When Al$_{2}$Se$_{2}$S (space group Cm) (on the lattice of Ga2Se2S) is calculated with HSE06+D3(BJ), the theoretical bandgap is 2.93 eV.
We ran GGA-PBEsol on K$_{2}$NaInI$_{4}$ (space group P2/m) and found that its theoretical lowest direct band-gap energy E$_{dir}$ is 2.696 eV.
When HfTaPd10 (space group C2/m) is calculated with mBEEF, the electronic density of states near the Fermi level (within about 0.4 eV) is 0.500 states/eV per atom.
When Sc3AlN4 (space group I4/mmm) is calculated with r²SCAN, the a-axis lattice constant is 4.440 Å, the c lattice constant is 8.744 Å, the ρ is 4.198 g/cm3, the ⟨d$_{NN}$⟩ is 2.151 Å, the minimum first-shell coordination distance d$_{min}$ of N is 2.082 Å and the d$_{max}$ from N to its first coordination shell is 2.290 Å.
When Ta$_{3}$MoGe$_{2}$C$_{2}$ (space group P3m1) is calculated with MACE-MPA-0 (machine-learned potential), the frequency of the lowest Γ-point optical mode (negative values denote imaginary frequencies) is 63.05 cm⁻¹.
When Nb$_{3}$Ru$_{4}$Ag (space group I4/mmm) is calculated with TM, the electronic density of states near the Fermi level (within about 0.2 eV) is 0.340 states/eV per atom.
We ran DFT-LDA on Cu$_{2}$STe (space group P$\bar{4}$m2) (+1.6% biaxial strain in the (100) plane) and found that its electronic density of states near the Fermi level (within about 0.2 eV) is 0.652 states/eV per atom, its Fermi-surface average of v$_{F}$ is 4.556 10⁵ m/s, its ΔE vs. the undeformed cell is 2.259 meV/atom and its avg. in-plane stress (+ = tension) is 0.925 GPa.
We ran HSE06+D3 on SiGeCl4 (space group Pmn21) and found that its ρ is 2.207 g/cm3, its ⟨d$_{NN}$⟩ is 2.089 Å, its a-axis lattice constant is 4.084 Å, its b-axis length is 6.794 Å, its c lattice constant is 13.15 Å and its Si–neighbour distance averaged over the 2 closest atoms is 2.033 Å.
We ran r²SCAN on Na$_{2}$H$_{2}$SSe (space group Pm) and found that its average of the 10 shortest interatomic distances from the Na site is 2.956 Å.
We ran HSE on Li$_{3}$Ta$_{2}$BiO$_{9}$ (space group P$\bar{3}$m1) and found that its V/N is 12.6 Å³ per atom.
We ran GGA-PBEsol on β-cobalt(II) pyroarsenate (remark: doubtful: it relaxed to a cell whose proportions differ from the given one's by over 8%) and found that its Θ$_{D}$ (elastic) is 405.7 K.
We ran r²SCAN on BaInGa$_{3}$ (space group I$\bar{4}$m2) (remark: without LO-TO splitting) and found that its highest phonon wavenumber at q = 0 (without LO–TO splitting) is 203 cm⁻¹.
Measurements on unstrained In2O3 (cubic bixbyite, Ia-3) find an optical gap of 3.75 eV. We ran PBE0-1/3 on Rh2O3(II)-type indium sesquioxide (-3% biaxial strain in the (010) plane) and found that its theoretical bandgap is 4.26 eV.
We ran OFR2 on PtCu$_{3}$Ag$_{2}$ (space group P$\bar{3}$m1) and found that its ΔH$_{f}$ is 0.03 eV/atom.
When TaNbMo (space group I4/mmm) is calculated with vdW-DF2 (remark: doubtful: it includes the strain energy of another functional's geometry), the ΔH$_{f}$ is -0.02 eV/atom.
When Ga$_{2}$SbSe (space group R$\bar{3}$m) is calculated with HSE, the electronic density of states near the Fermi level (within about 0.2 eV) is 0.276 states/eV per atom and the Fermi-surface average of v$_{F}$ is 12.07 10⁵ m/s.
We ran r²SCAN on NbNi$_{2}$Si$_{3}$ (space group P$\bar{4}$m2) (on the lattice of VNi2Si3) and found that its frequency of the lowest Γ-point optical mode (negative values denote imaginary frequencies) is 159.5 cm⁻¹.
When Al5P2Sb3 (space group Imm2) is calculated with r²SCAN, the frequency of the lowest Γ-point optical mode (negative values denote imaginary frequencies) is 63.08 cm⁻¹, the directionally averaged lattice thermal conductivity κ$_{L}$ at 300 K is 30.76 W m-1 K-1 and the Tr(κ$_{L}$)/3 at 300 K with zero isotopic mass variance is 31.37 W m-1 K-1.
We ran GGA-PBEsol on Lu2Sn2O7 (space group C2/m) and found that its theoretical bandgap is 2.46 eV.
When ZrTi$_{2}$S$_{5}$Se (space group Cm) (on the lattice of ZrSn2S5Se) is calculated with HSE, the theoretical lowest direct band-gap energy E$_{dir}$ is 1.275 eV.
We ran HISS on In$_{6}$AlAs$_{6}$Sb (space group R3m) and found that its theoretical bandgap is 0.16 eV.
When RhAl$_{3}$ (space group P6$_{3}$/mmc) (on the lattice of CoAl3) is calculated with GGA-PBEsol, the electronic density of states near the Fermi level (within about 0.2 eV) is 0.197 states/eV per atom.
We ran DFT-LDA on TaNbRu (space group I4mm) (remark: doubtful: it includes the strain energy of another functional's geometry) and found that its ΔH$_{f}$ is -0.20 eV/atom.
When 4H-tin(IV) sulfide (+3% biaxial strain in the (0001) plane) is calculated with CHGNet 0.3.0+D3(BJ) (machine-learned potential), the ΔE vs. the undeformed cell is 8.091 meV/atom and the avg. in-plane stress (+ = tension) is 1.694 GPa.
We ran PET-MAD-S 1.6+D3(BJ) (machine-learned potential) on YHBr$_{2}$ (space group P6$_{3}$/mmc) (+1.2% biaxial strain in the (0001) plane) (remark: without LO-TO splitting) and found that its highest phonon wavenumber at q = 0 (without LO–TO splitting) is 1098 cm⁻¹.
When perovskite potassium magnesium trifluoride is calculated with AFQMC, the energy of cohesion is 4.645 eV/atom.
When La$_{2}$CCl (space group R$\bar{3}$m) is calculated with MACE-MPA-0 (machine-learned potential), the ΔH$_{f}$ is -1.13 eV/atom.
Measurements on Ni3V2O8 (Kagome staircase, Cmce) find a band gap of 2.29 eV (single crystal, 300 K, optical absorption). When nickel orthovanadate (space group P$\bar{1}$) is calculated with r2SCAN+rVV10, the theoretical bandgap is 1.14 eV.
When SnO (space group Pmn21) (+2.4% shear strain between [100] and [001]) is calculated with r2SCAN+rVV10 (remark: without LO-TO splitting), the highest phonon wavenumber at q = 0 (without LO–TO splitting) is 527 cm⁻¹.
We ran vdW-DF-cx on Cd$_{5}$SSe$_{4}$ (space group I$\bar{4}$) and found that its harmonic average of the effective mass of holes over crystal directions is 0.184 m0.
When KNaSn$_{2}$Bi$_{2}$ (space group P4mm) is calculated with vdW-DF2, the theoretical bandgap is 0.00 eV.
We ran MACE-MPA-0 (machine-learned potential) on ZnPb$_{3}$S$_{3}$Se (space group R3m) (on the lattice of SnPb3S3Se) (remark: doubtful: a control may not isolate what it is meant to, or may not be quite as described; without LO-TO splitting) and found that its highest phonon wavenumber at q = 0 (without LO–TO splitting) is 244 cm⁻¹.